DFT results

- InSn (P63/mmc), +0.5% biaxial strain in the (11-20) plane: PBEsol lowest optical phonon at the zone centre (negative if imaginary) 75.16 cm⁻¹
- ClPSi (P1, triclinic), +1.6% uniaxial strain along [001]: PBE+D3(BJ) (remark: doubtful: it relaxed to a cell whose proportions differ from the given one's by over 8%) volume 25.7 Å³/atom
- Ga$_3$In$_2$N$_5$ (R3m, rhombohedral), +2% biaxial strain in the (0001) plane: PBE+D3 computed smallest direct gap 0.326 eV [measured: Ga3In2N5 (alloy, P63mc): band gap 2.05 eV (film, optical transmission)]
- TlAlBi2 (P4/mmm): PBE computed band gap 0.00 eV
- BC8 Sn: PBE density 5.973 g/cm³, mean distance to the nearest neighbour 2.878 Å, lattice constant a 8.083 Å, mean distance from the Sn site to its 4 nearest neighbours 2.896 Å [measured: Sn (β (white), I41/amd): density 7.31 g/cm³ (293 K)]
- Sr2PbSnO6 (Fm-3m), on the lattice of Sr2RuSnO6: PBE computed smallest direct gap 0.807 eV
- RbTi2PCl6 (P4/mmm): PET-OMat-S (machine-learned potential) elastic constant C44 15.34 GPa
- Cu$_2$O$_4$SnZn (P4mm, tetragonal), at 4 GPa: PBE+D3(BJ) density of states within about 0.2 eV of the Fermi level 0.347 states/eV per atom
- Mg$_4$SSe$_3$ (Pm-3m, cubic), +2.4% shear strain between [001] and [110]: rev-vdW-DF2 energy relative to the unstrained cell 1.682 meV/atom, shear stress 1.139 GPa
- AgCuIn$_2$ (Pmmm, orthorhombic): PBEsol volume 18.3 Å³/atom
- Mo$_2$S$_3$Se$_5$W$_2$ (P3m1, trigonal): PET-OMAD-S+D3(BJ) (machine-learned potential) volume 17.8 Å³/atom
- Mo$_3$S$_5$Se$_3$W (Pm, monoclinic), +4.5% shear strain between [010] and [001]: PBE0@PBE computed smallest direct gap 2.341 eV
- FeO$_3$Sc (R32, rhombohedral): r2SCAN (remark: not the ground state) largest spin moment on one atom 3.923 μB [measured: FeO3Sc (R3c): ordered moment 3.71 μB (for Fe, roughly, at 5 K)]
- AgSn (P-6m2, hexagonal): AM05 density of states within about 0.2 eV of the Fermi level 0.333 states/eV per atom, mean Fermi velocity 12.14 10⁵ m/s
- IrNi$_3$Sn$_4$ (R3m, rhombohedral): LDA formation energy -0.17 eV/atom
- Sr4AuInN2 (Amm2): SevenNet-l3i5 (machine-learned potential) shear modulus (Hill average) 19.11 GPa, Young's modulus (Hill average) 49.46 GPa, Poisson's ratio (Hill average) 0.294, longitudinal speed of sound in a polycrystal 3.410 km/s, transverse speed of sound in a polycrystal 1.841 km/s, elastic Debye temperature 208.1 K